Computed values

DFT-LDA run on MgSn2I6 in P-31m finished: electron effective mass = 0.27 m0
rev-vdW-DF2 run on SrPbPI, two-dimensional (2D) nanosheet, bilayer, parallel stacking, Pb over Sr (remark: doubtful) finished: WF = 6.20 eV
r2SCAN meta-GGA run on PbSe, two-dimensional (2D) nanosheet, parallel-stacked bilayer with Pb in the hollow position finished: theoretical VBM–CBM gap = 0.30 eV
rev-vdW-DF2 run on TiMoSe4 in P-6m2 finished: V/N = 21.1 A^3/atom
r2SCAN meta-GGA run on LaScAg2O4 in P2/c, 2/2 SL finished: density ρ = 5.850 g/cm3, mean nearest-neighbour (NN) spacing = 2.106 Å, unit-cell parameter a = 6.500 Å, b = 7.083 Å, cell length c = 6.003 Å, lattice angle β of the conventional cell = 107.8 °
DFT (PBE) run on double perovskite Ba2MnWO6 finished: maximum spin magnetic moment on a single atom = 4.262 μ_B; vs lab value: ordered moment = 4.5 μB (for Mn, give or take 0.1, at 2 K, by neutron diffraction, on a powder)
DFT (PBE) run on Hf2CN in P4/nmm, 2/2 SL finished: density ρ = 13.12 g/cm3, mean nearest-neighbour (NN) spacing = 2.259 Å, unit-cell parameter a = 3.244 Å, cell length c = 9.216 Å, average distance from N to its 6 nearest neighbors = 2.311 Å, average distance from C to its 6 nearest neighbors = 2.286 Å
DFT (PBE) run on TaSnS4 in P2/m (remark: doubtful: it includes the strain energy of another functional's geometry) finished: formation energy = -0.66 eV per atom
LDA (VWN) run on CoPtNi in Imm2 finished: spin polarization P close to the Fermi level = -48.06 %, maximum spin magnetic moment on a single atom = 1.808 μ_B
MACE-MPA-0+D3(BJ) (machine-learned potential) run on ordered In0.5Ga0.5S, two-dimensional (2D) nanosheet, bilayer, one layer rotated by 180°, S at the hollow site finished: interlayer binding energy E_b of the two sheets = 0.339 J m-2
DFT (PBE) run on PdPtSi2 in P21/m, 1/1 SL (remark: doubtful: the average over energy may be far from the value at the Fermi level itself, and can even change the other way) finished: electronic DOS in a window of about ±0.4 eV centered on the Fermi energy = 0.247 states/eV per atom
DFT (PBEsol) run on MnFeC2O6 in R32, 2/2 SL (remark: not the ground state) finished: magnetic moment = 0.90 μB per atom
PBE+D3(BJ) run on HfSeTe, two-dimensional (2D) nanosheet finished: unit-cell parameter a = 3.817 Å, mean nearest-neighbour (NN) spacing = 2.740 Å, geometric thickness (center to center of the outermost atoms) = 3.368 Å
DFT-LDA run on HfZr2MoC4 in Cm finished: theoretical VBM–CBM gap = 0.00 eV
PET-MAD-S 1.6 (machine-learned potential) run on ordered GaSb0.5As0.5 in Pmm2, 3/3 SL finished: V/N = 25.8 A^3/atom
DFT-LDA run on CrS2 in I-42d finished: maximum spin magnetic moment on a single atom = 1.797 μ_B
DFT (PBE) run on In2AlBN4 in P3m1, 2 + 2 superlattice finished: formation energy = -0.10 eV per atom
PBEsol+D3(BJ) run on GeSSe, two-dimensional (2D) nanosheet, bilayer, 180° twist, Se on top of S (remark: doubtful) finished: WF = 5.97 eV
PBE+D3(BJ) run on ordered InSe0.5S0.5, two-dimensional (2D) nanosheet finished: unit-cell parameter a = 3.949 Å, mean nearest-neighbour (NN) spacing = 2.599 Å, geometric thickness (center to center of the outermost atoms) = 5.288 Å
DFT-LDA run on AgGaO2 in P3m1 (remark: doubtful) finished: electronic DOS in a window of about ±0.4 eV centered on the Fermi energy = 0.187 states/eV per atom
PET-OMat-S (machine-learned potential) run on ordered Al0.25In0.25Ga0.5Sb in P-4m2, 1/1 SL finished: formation energy = -0.12 eV per atom
DFT (PBE) run on AlGaNP in Pm, 1/1 SL finished: formation energy = -0.41 eV per atom
optB88-vdW run on 3R-MoSSe finished: electron effective mass = 0.71 m0
HSE06@PBE run on ordered Mg0.5Cd0.5Te in P-4m2 finished: theoretical VBM–CBM gap = 2.26 eV